## O3-ScNaO2
PBE results
density: 3.469 g/cm3
⟨dNN⟩: 2.221 Å
a-axis length: 3.177 Å
c lattice constant: 16.41 Å
mean Sc-site bond distance (CN = 6): 2.144 Å
experimental value: a = 3.166, c = 16.27 Å (diffraction)

## GeSiO4 (space group P6_3), P3-ordered, unlike-pair fraction 100%
PBE results
density: 2.677 g/cm3
⟨dNN⟩: 1.645 Å

## Mo2TiNb (space group Fm-3m)
PBEsol results
density: 8.752 g/cm3
⟨dNN⟩: 2.737 Å
a-axis length: 6.320 Å
mean Ti-site bond distance (CN = 8): 2.737 Å

## TiNbO4 (space group Cmmm)
PBEsol results
density: 5.143 g/cm3
⟨dNN⟩: 1.981 Å
a-axis length: 6.623 Å
lattice parameter b: 6.761 Å
c lattice constant: 2.953 Å
smallest separation between any niobium atom and another atom: 2.010 Å

## Ta2Se5 (space group Cmmm)
r2SCAN results
density: 6.322 g/cm3
⟨dNN⟩: 2.502 Å
a-axis length: 5.136 Å
lattice parameter b: 15.55 Å
c lattice constant: 4.977 Å
average distance from the Se site to its first coordination shell: 2.541 Å

## ZrCuTeO6 (space group P4_2nm)
PBEsol results
density: 5.959 g/cm3
⟨dNN⟩: 1.969 Å
a-axis length: 4.762 Å
c lattice constant: 9.298 Å
mean Te-site bond distance (CN = 6): 1.943 Å

## Sn3C2Ge (space group Cm)
PBEsol results
density: 6.460 g/cm3
⟨dNN⟩: 2.269 Å
a-axis length: 16.51 Å
lattice parameter b: 3.727 Å
c lattice constant: 7.760 Å
conventional unit cell angle β: 102.8 degrees

## SnHfSr2O6 (space group P4/m)
PBEsol results
density: 7.051 g/cm3
⟨dNN⟩: 2.168 Å
a-axis length: 5.692 Å
c lattice constant: 4.132 Å
mean Sn-site bond distance (CN = 6): 2.057 Å

## Nb2BO (space group R-3m)
PBE results
density: 7.382 g/cm3
⟨dNN⟩: 2.247 Å
a-axis length: 3.198 Å
c lattice constant: 16.20 Å
mean B-site bond distance (CN = 6): 2.203 Å

## AlN (space group P-6m2)
PBEsol results
density: 3.854 g/cm3
⟨dNN⟩: 2.073 Å
a-axis length: 2.818 Å
c lattice constant: 2.569 Å
smallest separation between any aluminum atom and another atom: 2.073 Å
experimental value: AlN (2H, P63mc): density 3.26 g/cm³

## B2Te5 (space group I4/m)
PBEsol results
density: 6.155 g/cm3
⟨dNN⟩: 2.387 Å
a-axis length: 7.642 Å
c lattice constant: 6.094 Å
mean B-site bond distance (CN = 4): 2.282 Å

## cubic RbGeBr3 (space group Pm-3m)
PBE results
density: 3.834 g/cm3
⟨dNN⟩: 3.013 Å
a-axis length: 5.564 Å
mean Ge-site bond distance (CN = 6): 2.782 Å

## Zr3HfSi4 (space group Pm)
PBEsol results
density: 6.832 g/cm3
⟨dNN⟩: 2.584 Å
a-axis length: 5.260 Å
lattice parameter b: 3.770 Å
c lattice constant: 6.918 Å
conventional unit cell angle β: 90.10 degrees

## cubic perovskite GaLaO3
PBEsol results
density: 7.374 g/cm3
⟨dNN⟩: 2.093 Å
a-axis length: 3.866 Å
smallest separation between any gallium atom and another atom: 1.933 Å
experimental value: GaLaO3 (perovskite, Pnma): density 7.208 g/cm³ (from unit-cell volume)

## BaSnO2 (space group Pma2)
rev-vdW-DF2 results
density: 6.056 g/cm3
⟨dNN⟩: 2.210 Å
a-axis length: 5.060 Å
lattice parameter b: 5.677 Å
c lattice constant: 5.499 Å
mean Ba-site bond distance (CN = 4): 2.724 Å

## In2AlP3 (space group P3m1)
PBE results
density: 3.955 g/cm3
⟨dNN⟩: 2.473 Å
a-axis length: 4.102 Å
c lattice constant: 20.14 Å
mean P-site bond distance (CN = 4): 2.515 Å

## Nb2Se5 (space group I4/mmm)
PBE results
density: 3.421 g/cm3
⟨dNN⟩: 2.456 Å
a-axis length: 6.839 Å
c lattice constant: 12.05 Å
mean Se-site bond distance (CN = 2): 2.476 Å

## GaLi2BO4 (space group C2/m)
PBEsol results
density: 3.272 g/cm3
⟨dNN⟩: 1.616 Å
a-axis length: 10.74 Å
lattice parameter b: 3.276 Å
c lattice constant: 4.831 Å
conventional unit cell angle β: 109.0 degrees

## TaLi2Te2 (space group P-4m2)
PBE results
density: 5.955 g/cm3
⟨dNN⟩: 2.777 Å
a-axis length: 4.034 Å
c lattice constant: 7.712 Å
mean Ta-site bond distance (CN = 4): 2.767 Å

## Cd2SeTe (space group R-3m)
r2SCAN+rVV10 results
density: 7.106 g/cm3
⟨dNN⟩: 2.900 Å
a-axis length: 4.132 Å
c lattice constant: 20.46 Å
smallest separation between any cadmium atom and another atom: 2.867 Å

## Ge2C3 (space group R3m)
rVV10 results
density: 5.199 g/cm3
⟨dNN⟩: 1.804 Å
a-axis length: 2.922 Å
c lattice constant: 46.97 Å
average distance from the Ge site to its first coordination shell: 2.005 Å

## MoP (space group P6_3/mmc), relaxed from the NiAs structure type
PBEsol results
density: 7.468 g/cm3
⟨dNN⟩: 2.440 Å
a-axis length: 3.191 Å
c lattice constant: 6.402 Å
smallest separation between any molybdenum atom and another atom: 2.440 Å
experimental value: MoP (hexagonal, P-6m2): density 7.34 g/cm³ (298 K)

## CsCl-type LiAu (space group Pm-3m)
PBE results
density: 11.08 g/cm3
⟨dNN⟩: 2.708 Å
a-axis length: 3.127 Å
mean Li-site bond distance (CN = 8): 2.708 Å

## AuZnScC2 (space group P-4m2)
PBE results
density: 7.206 g/cm3
⟨dNN⟩: 2.264 Å
a-axis length: 3.908 Å
c lattice constant: 4.999 Å
mean Au-site bond distance (CN = 6): 2.451 Å